{"compound": "CaTiO3", "space_group": "Pm-3m", "system": "on the lattice of CaZrO3", "method": "LDA", "average electron effective mass [m_0]": 0.62}
{"compound": "hcp copper", "space_group": "P63/mmc, hexagonal", "method": "PBEsol", "elastic tensor component C13 [GPa]": 102.0, "elastic tensor component C33 [GPa]": 292.8, "elastic tensor component C44 [GPa]": 48.28, "νH": 0.345, "isotropic aggregate VP [km/s]": 5.102, "S-wave velocity of the polycrystalline material [km/s]": 2.483, "experiment": "Cu (Fm-3m): Poisson's ratio = 0.34 (isotropic), longitudinal speed of sound = 4.66 km/s (ultrasonic), transverse speed of sound = 2.3 km/s (rolled)"}
{"compound": "MgCuCl4", "system": "sheet", "method": "PBE", "E_vac − EF [eV]": 6.81}
{"compound": "Al6P5As", "space_group": "P-4m2, tetragonal", "system": "under 4 GPa", "method": "GFN1-xTB (tight binding)", "average volume per atom [Å^3/atom]": 20.4}
{"compound": "Hg3Pb2SiCl18", "system": "2D slab", "method": "PBEsol+D3(BJ)", "ionization energy [eV]": 7.28}
{"compound": "ScGaAl6N8", "space_group": "C2/m, monoclinic", "system": "-0.75% equibiaxial strain in (100)", "method": "AM05", "calculated min. direct gap [eV]": 2.841}
{"compound": "WMoSe4", "space_group": "P3m1", "method": "r²SCAN+rVV10", "calculated electronic band gap [eV]": 0.00, "experiment": "Mo0.5W0.5Se2 (monolayer, P63/mmc): optical gap = 1.65 eV (monolayer, 12 K, photoluminescence)"}
{"compound": "Cu2O", "space_group": "Pn-3m", "system": "+2.4% biaxial strain in the (001) plane, other dimensions held", "method": "rigid-ion Morse (force field)", "remark": "without LO-TO splitting", "highest Γ-point phonon frequency [cm-1]": 614, "experiment": "unstrained Cu2O (cuprite, Pn-3m): highest zone-centre phonon = 605 cm⁻¹ (single crystal, infrared reflectance with Kramers-Kronig transformation)"}
{"compound": "potassium tetrabromoplatinate", "space_group": "P4/mmm, tetragonal", "method": "r2SCAN", "lowest Γ-point phonon frequency excluding acoustic modes (imaginary reported as negative) [cm-1]": 52.95}
{"compound": "Al2Ti", "space_group": "Fm-3m, cubic", "method": "PBE", "calculated electronic band gap [eV]": 0.00}
{"compound": "ordered OsGe0.25Si0.75", "space_group": "R3, rhombohedral", "system": "+3% equibiaxial strain in (11-20)", "method": "mBJ", "remark": "doubtful", "average electron effective mass [m_0]": 1.24}
{"compound": "γ-Cu5Zn8", "system": "-1% equibiaxial strain in (001)", "method": "PET-OMat-S (machine-learned potential)", "average volume per atom [Å^3/atom]": 13.3, "experiment": "unstrained Cu5Zn8 (I-43m): volume = 13.46 Å³/atom (diffraction)"}
{"compound": "ThTe3", "system": "sheet", "method": "PET-OMat-S (machine-learned potential)", "remark": "without LO-TO splitting", "highest Γ-point phonon frequency [cm-1]": 166}
{"compound": "Ba2LaTaO6", "space_group": "C2/m, monoclinic", "system": "+2% equibiaxial strain in (001)", "method": "HSE06@PBE", "calculated min. direct gap [eV]": 5.505}
{"compound": "HfPtS2Se2", "space_group": "Pm", "system": "-1% uniaxial strain along [010]", "method": "HSE06@PBE", "calculated min. direct gap [eV]": 1.258}
{"compound": "In4AlSbAs6", "space_group": "C222, orthorhombic", "method": "HSE06", "calculated electronic band gap [eV]": 0.00}